First-principles data

r²SCAN gives CrNiSb2 (space group P-3m1, No. 164) a volume of 19.2 Å^3/atom.
r2SCAN+U gives BaCuCrF7 (space group C2, No. 5) a volume of 13.0 Å^3/atom.
r²SCAN gives witherite (BaCO3) a volume of 15.3 Å^3/atom. Experiment gives it a volume of 15.23 Å³/atom (298 K, diffraction).
r²SCAN gives Y2InGa2 (space group P4/mbm, No. 127) a volume of 22.9 Å^3/atom.
r2SCAN+rVV10 predicts that Sc3C2 (space group R-3m) has a volume of 16.7 Å^3/atom.
r²SCAN gives Ca2MgWN4 (space group Pmn2_1, No. 31) a volume of 15.4 Å^3/atom.
r2SCAN+rVV10 gives La6Bi2SbSe3 (space group C2/m, No. 12) a volume of 31.9 Å^3/atom.
r²SCAN predicts that NiRhGe2 (space group Pmn2_1, No. 31) has a volume of 14.3 Å^3/atom.